K2Cd(SeO4)2·2H2O (P-1): calculated and measured properties

### Volume
| source | value | notes |
|---|---|---|
| r²SCAN | 13.12 Å³/atom | calculated |
| r²SCAN+rVV10 | 12.72 Å³/atom | calculated |
| measured | 13.14 Å³/atom | diffraction |